First-principles data

formula  symmetry  case  functional  remark  result  observed
AlPO₄ (aluminium phosphate)  I4̄  -  GGA-PBEsol  doubtful  average distance from each atom to its closest neighbor 1.568 Å  -
CoRuMoTi₃  P4mm  +0.5% biaxial strain in the (001) plane  RPBE  -  magnetic moment per atom 0.1 μB/atom  -
ScTlO₂  R3̄m  -  PET-OMat-S (machine-learned potential)  -  average volume per atom 15 Å^3/atom  -
TiF₃ (titanium(III) fluoride)  -  sheet  HSE  doubtful: this k-mesh is coarse for a metal  ionization potential 6.8 eV  -
BiPb2NbO6  Amm2  -  HSE06@PBE  -  calculated band gap 2.5 eV  -
ordered Ge₀.₆₂₅Si₀.₃₇₅  P3m1  -  DFT-LDA  -  lowest zone-center optical phonon frequency (negative if imaginary) 56.88 cm-1  -
NbTaO₅  Pmm2  +1.8% shear strain between [010] and [100]  PBE0@PBE  -  calculated band gap 4.6 eV  -
GaAlN2  P3m1  +1% uniaxial strain along [0001]  GGA-PBEsol  -  lowest zone-center optical phonon frequency (negative if imaginary) 180.4 cm-1; mean clamped-ion dielectric constant 5.156; direction-averaged n(0) 2.271; Δn (ne − no) 0.048  Al0.5Ga0.5N (alloy, P63mc): electronic permittivity = 4.4 (film, in the basal plane, infrared ellipsometry)
ordered Hf₀.₅Zr₀.₅O₂  P2₁/m  -  GGA-PBEsol  -  calculated band gap 4.2 eV  -
GaB5N3P3  P-6m2  at 1.5 GPa  HSE06@PBE  -  calculated direct gap Eg,dir 0.929 eV  -
β-TiBr3  P63/mcm  +2.4% biaxial strain in the (0001) plane  PBE+D3(BJ)  -  magnetic moment per atom 0.1 μB/atom  -
VMnLi₄O₆  C2/c  -  PBE+U  -  magnetic moment per atom 0.3 μB/atom  -
ZnMn₃N  Pm3̄m  on the lattice of Ni3ZnN  r²SCAN  -  magnetic moment per atom 1.9 μB/atom  -
Ba2LaCu3O7  Pmmm  -  vdW-DF2  -  E_f -2.2 eV atom⁻¹  -
MoSeTe  P6̄m2  -1.5% biaxial strain in the (0001) plane  r²SCAN+D3(BJ)  -  lattice parameter a 3.362 Å; lattice constant c 13.66 Å; ρ 7.511 g/cm^3; average distance from each atom to its closest neighbor 2.614 Å; shortest bond length from Te to its first coordination sphere 2.690 Å; distance from Te to its farthest first-shell neighbor 2.690 Å  -
ScYBN₃  I4mm  -  PET-OMAD-S (machine-learned potential)  -  lowest zone-center optical phonon frequency (negative if imaginary) -417.9 cm-1  -